## Al4KNa3Se6(131) surface in C2/m
r2SCAN+rVV10 results
E_vac − E_VBM: 4.53 eV

## SnTe3Tl2 in Pnma
r2SCAN+rVV10 results
density: 7.44 g/cm3
E_hull (compound itself excluded from the hull): -18 meV/atom
cohesive energy: 2.93 eV per atom
lab value: density 7.53 g/cm³ (orthorhombic, directly measured)

## Cl7CsMo3 in P-31c
r2SCAN+U+rVV10 results
volume: 26.6 Å³ per atom

## CaPtZn2(010) surface in Cmcm
DFT (r2SCAN) results
vacuum work function: 2.78 eV

## NaMg2Si3O8(OH) in P-1, (011) surface
DFT (r2SCAN) results
surface energy γ: 0.88 J/m²

## CuGd3O6 in P-1
hybrid DFT (HSE06) results
magnetic moment: 0.00 Bohr magnetons per atom

## LaNiIn in P-62m
DFT (r2SCAN) results
volume: 22.4 Å³ per atom

## K2NiF4-type O4Sr2Zr
hybrid DFT (HSE06) results
computed band gap Eg: 4.73 eV

## ZnNi9O10 in P-1
r2SCAN+U results
Gibbs free energy of OH adsorption: 1.96 eV
O₂ evolution overvoltage: 0.74 V
ΔG_O* − ΔG_OH*: 1.97 eV
absolute deviation of ΔG_O − ΔG_OH from 1.6 eV: 0.37 eV

## HfZr4O in C2/c, (331) surface
DFT (r2SCAN) results
surface energy γ: 1.90 J/m²

## cubic BaSnO3 in Pm-3m
DFT (r2SCAN) results
bulk elastic modulus: 159 GPa
lab value: bulk modulus 145.8 GPa (polycrystal, 95% dense, ultrasonic pulse-echo)

## Cl6Na3Sm in R3
DFT (r2SCAN) results
remark: 4f moments left out
magnetic moment: 0.00 Bohr magnetons per atom

## Ni5(TeO3)4Br2 in C2/c
r2SCAN+U+rVV10 results
highest magnetic moment on any atom: 1.70 Bohr magnetons
spontaneous magnetization: 0.00 T
magnetic energy difference ΔE = E_other − EFM (lowest-energy other order): -6 meV per magnetic atom

## hollandite-type AlKO8Ti3 in Cm
DFT (r2SCAN) results
volume: 11.3 Å³ per atom

## O9Sc2Se3(11-22) surface in P6_3/m
DFT (r2SCAN) results
surface energy γ: 0.45 J/m²

## Ag2Te3Zr in C2/m
r2SCAN+rVV10 results
volume: 27.9 Å³ per atom

## GeLiSbSe3 in P1
r2SCAN+rVV10 results
volume: 23.3 Å³ per atom

## Ca7Cu16S16Sn in P-3m1
r2SCANh results
magnetic moment: 0.00 Bohr magnetons per atom

## BaBi2Pd3 in C2/m
DFT (r2SCAN) results
bulk elastic modulus: 75 GPa

## In2Se3Th in P2_1/m
r2SCAN+rVV10 results
density: 6.09 g/cm3
E_hull (compound itself excluded from the hull): 120 meV/atom
cohesive energy: 4.41 eV per atom

## O7Pr2Sn2 in Fd-3m
DFT (r2SCAN) results
formation energy: -2.76 eV per atom

## O48Sr24TeW7 in P-1
r2SCANh results
density: 6.25 g/cm3
E_hull (compound itself excluded from the hull): -1 meV/atom

## BaGaGe(10-14) surface in P6_3/mmc
DFT (r2SCAN) results
remark: on (10−14), N next to Ba, H to Ba and Ga
r2SCAN activation energy for dissociation of adsorbed NH3: 1.00 eV
activation barrier Ea for dissociative adsorption of NH3(g) calculated with the r2SCAN functional: 0.34 eV
r²SCAN transition state energy for dissociative chemisorption of NH3: 0.345 eV

## In2O5Sn in Pnma, Ni_i center
a hydrogen-like model (on r2SCAN's band mass) results
remark: a hydrogen-like estimate
donor CTL below the CB minimum: 0.01 eV